DFT results

Calculations on BiNaO2 (P63/mmc, hexagonal) with DFT-PBE yield an enthalpy of formation of -1.10 eV atom⁻¹.

Calculations on WTa3SeTe7 (Pm) with PET-MAD-S 1.6 (machine-learned potential) (remark: doubtful: it includes the strain energy of another functional's geometry) yield an enthalpy of formation of -0.37 eV atom⁻¹.

Calculations on AlInSb2 (P-4m2, tetragonal) with DFT-PBE yield an enthalpy of formation of -0.15 eV atom⁻¹.

With PET-OMat-S (machine-learned potential), we obtain for Cd2PbTe3 (P3m1, trigonal) an enthalpy of formation of -0.37 eV atom⁻¹.

With DFT (LDA), we obtain for BaCaSi4 (P2/m, monoclinic) (remark: doubtful: it includes the strain energy of another functional's geometry) an enthalpy of formation of -0.42 eV atom⁻¹.

Calculations on Ge2Si2WZr (Amm2, orthorhombic) with DFT-PBE yield an enthalpy of formation of -0.22 eV atom⁻¹.

With DFT-PBE, we obtain for Al2InN4Sc (P3m1, trigonal) (remark: doubtful: it includes the strain energy of another functional's geometry) an enthalpy of formation of -0.99 eV atom⁻¹.

Calculations on Al4SSe3 (P3m1, trigonal) with PBE+D3(BJ) yield an enthalpy of formation of -0.71 eV atom⁻¹.

Calculations on Al3AsSb2 (P3m1) with DFT-r2SCAN yield an enthalpy of formation of -0.34 eV atom⁻¹.

With DFT-PBEsol, we obtain for C3NZr4 (Pm-3m, cubic) an enthalpy of formation of -1.33 eV atom⁻¹.

With MACE-MPA-0+D3(BJ) (machine-learned potential), we obtain for CdO4SnZn (Pmc21, orthorhombic) (remark: doubtful: it relaxed to a cell whose proportions differ from the given one's by over 8%) an enthalpy of formation of -1.59 eV atom⁻¹.

Calculations on rhombohedral AlBiO3 (R3c, rhombohedral) with DFT-PBE yield an enthalpy of formation of -2.05 eV atom⁻¹.

Calculations on AlGaN2 (R3m, rhombohedral) (R3m site ordering, fraction of unlike pairs = 12%) with DFT-PBEsol yield an enthalpy of formation of -1.01 eV atom⁻¹.

Calculations on Ga2InLuO6 (P-3m1, trigonal) with LAK (remark: doubtful: it includes the strain energy of another functional's geometry) yield an enthalpy of formation of -2.62 eV atom⁻¹.

Calculations on Cd2OSe (R-3m, rhombohedral) with DFT-PBEsol yield an enthalpy of formation of -0.63 eV atom⁻¹.

As measured, HfN (B1, Fm-3m) has a formation enthalpy of -88.2 kcal/mol (298 K). Calculations on HfN (F-43m) with PET-OMAD-S (machine-learned potential) yield an enthalpy of formation of -1.60 eV atom⁻¹.

Calculations on Cd2SSe (R3m) with DFT (LDA) (remark: doubtful: it includes the strain energy of another functional's geometry) yield an enthalpy of formation of -0.60 eV atom⁻¹.

Calculations on Ag3CuPd2Sn2 (Pm, monoclinic) with DFT-PBEsol yield an enthalpy of formation of -0.20 eV atom⁻¹.

Calculations on Bi2LiNaO6 (R3, rhombohedral) with DFT-PBEsol yield an enthalpy of formation of -1.25 eV atom⁻¹.

Calculations on ReSSe (P63mc, hexagonal) with DFT (LDA) (remark: doubtful: it includes the strain energy of another functional's geometry) yield an enthalpy of formation of -0.30 eV atom⁻¹.

Experiment gives BN (P63mc) a formation enthalpy of -263.2 kJ/mol (powder, 298.15 K, fluorine bomb calorimetry). Calculations on w-BN (P63mc) with DFT (LDA) (remark: doubtful: it includes the strain energy of another functional's geometry) yield an enthalpy of formation of -1.59 eV atom⁻¹.

With DFT-PBE, we obtain for Cu2FN (P-4m2, tetragonal) (remark: doubtful: it includes the strain energy of another functional's geometry) an enthalpy of formation of -0.06 eV atom⁻¹.

Calculations on GeNiPd (P4/nmm, tetragonal) with TPSS (remark: doubtful: it includes the strain energy of another functional's geometry) yield an enthalpy of formation of -0.48 eV atom⁻¹.

Calculations on Se4SnZr (P2/m, monoclinic) with r2SCAN+rVV10 (remark: doubtful: it includes the strain energy of another functional's geometry) yield an enthalpy of formation of -0.95 eV atom⁻¹.